DFT results

Within PET-OMat-S (machine-learned potential), Al5PtCo2 (I4/mmm) is found to have a Voigt–Reuss–Hill shear modulus of 62.34 GPa, a Hill Young's modulus EH of 163.5 GPa, a C11 of 252.4 GPa, a C12 of 90.74 GPa, a C13 of 114.5 GPa and a C33 of 171.0 GPa.

Within PBEsol+SOC, WCo4Ga3 (P4/mmm) is found to have an average DOS within approximately ±0.2 eV of the Fermi level of 0.615 states/eV per atom.

CoSi2 (I4/mcm) was studied in GGA-PBEsol, where its ΔHf equals -0.47 eV atom⁻¹. Experiment gives CoSi2 (Fm-3m) a formation enthalpy of -24.6 kcal/mol (298 K).

Within r2SCAN-L, Ta4V3 (P6/mmm) is found to have an average volume per atom of 16.3 Å³/atom.

Bi2WO6 (Aea2) (ε_biax = -2% in the (100) plane) was studied in HSE, where its calculated VBM–CBM gap equals 3.31 eV.

LaPdCuZn (R3m) was studied in PET-OMat-S (machine-learned potential), where its Voigt–Reuss–Hill shear modulus equals 26.89 GPa, its Hill Young's modulus EH equals 71.52 GPa, its C11 equals 120.8 GPa, its C12 equals 56.71 GPa, its C13 equals 45.74 GPa and its C33 equals 98.88 GPa.

Within HSE, SrGe3Te4 (Pm) is found to have a ΔHf of -0.48 eV atom⁻¹.

Within GGA-PBEsol, WTa5Al2 (P-4m2) is found to have an average DOS within approximately ±0.2 eV of the Fermi level of 1.299 states/eV per atom.

MgZnO2 (Cm) (ε_biax = +0.8% in the (001) plane) was studied in PBEsol+D3, where its orientationally averaged effective hole mass (harmonic average) equals 0.874 m0.

Within HSE06+D3, WSSe (P3m1) is found to have an average volume per atom of 19.1 Å³/atom.

Within PET-OMat-S (machine-learned potential), Zr3Ti3Sn2Si (P-62m) is found to have an average volume per atom of 20.0 Å³/atom.

Ag2Zn5Al (Pbam) was studied in SevenNet-0 (machine-learned potential) (remark: without LO-TO splitting), where its top zone-centre optical mode equals 211 cm⁻¹.

Within DFT-LDA, K4CdAs2 (R-3m) is found to have an orientationally averaged effective hole mass (harmonic average) of 1.883 m0.

Within PET-OMAD-S (machine-learned potential), Ti4VIn3 (I4/mmm) (+3% axial strain in the [100] direction) is found to have an average volume per atom of 17.6 Å³/atom.

Ga2Al4AsSb5 (Pmm2) was studied in SCAN (remark: doubtful: it includes the strain energy of another functional's geometry), where its ΔHf equals -0.22 eV atom⁻¹.

Within MACE-MPA-0 (machine-learned potential), TiVNiSi3 (Amm2) is found to have a lowest optical phonon frequency at Γ (imaginary shown as negative) of 125.6 cm⁻¹.

MgPbP2 (I-42d) (+2.4% axial strain in the [001] direction) was studied in HSE, where its calculated smallest direct gap equals 1.083 eV, its orientationally averaged effective hole mass (harmonic average) equals 0.228 m0, its median optical transition energy equals 4.056 eV, its elastic strain energy equals 2.219 meV per atom and its axial stress under uniaxial loading (tensile positive) equals 1.178 GPa.

Within SevenNet-0 (machine-learned potential), Ir3Ru4 (Imm2) is found to have a ΔHf of 0.00 eV atom⁻¹.

Ba2Pd4As3Sb (P-4m2) was studied in PET-OMat-S (machine-learned potential), where its ΔHf equals -0.74 eV atom⁻¹.

CoNi2Cu2Al5 (P4mm) was studied in MS1, where its average DOS within approximately ±0.2 eV of the Fermi level equals 0.282 states/eV per atom, its spin polarization near the Fermi level equals 0.69 % and its largest local spin magnetic moment μ_spin equals 0.883 μB.

Within HSE, V3Mo13 (Amm2) is found to have a calculated VBM–CBM gap of 0.00 eV.

monoclinic benzene (C6H6) (P21/c) (at 1 GPa) was studied in HSE06+D3, where its electron effective mass m* equals 1.23 m0.

Within r²SCAN, CuIn2PtO6 (R3) (in the unit cell of CuBi2PtO6) is found to have an average DOS within approximately ±0.2 eV of the Fermi level of 0.442 states/eV per atom, a spin polarization near the Fermi level of -99.93 % and a largest local spin magnetic moment μ_spin of 0.543 μB.

LiVRhTl (F-43m) (on the lattice of LiTaRhTl) was studied in r²SCAN, where its calculated VBM–CBM gap equals 0.62 eV.

Within DFT-LDA, Ti2AlO (P63/mmc) is found to have an average DOS within approximately ±0.2 eV of the Fermi level of 0.671 states/eV per atom.

CoPtNi2Si5 (P3m1) was studied in GGA-PBEsol, where its average volume per atom equals 13.3 Å³/atom.

PbHg2ZnTe4 (R3m) was studied in HSE, where its calculated VBM–CBM gap equals 0.00 eV.

Within TASK, γ′-TiCo3 (remark: doubtful) is found to have a magnetic moment per atom of 0.70 Bohr magnetons per atom.

Within WC, half-Heusler ScNiSb (F-43m) is found to have a calculated VBM–CBM gap of 0.27 eV. Experiment gives it a band gap of 0.38 eV (Arrhenius fit of resistivity).

InGa2Al2P5 (I-4m2) (ε_biax = -3% in the (001) plane) was studied in GGA-PBEsol, where its (001) out-of-plane strain equals 2.912 %.

Within HSE12s, Hf2ZrTiN4 (Pmmm) is found to have an average volume per atom of 11.1 Å³/atom.

CdZnTe2 (R3m) (ε_biax = -3% in the (0001) plane) was studied in bond-order (force field), where its lowest optical phonon frequency at Γ (imaginary shown as negative) equals 60.54 cm⁻¹.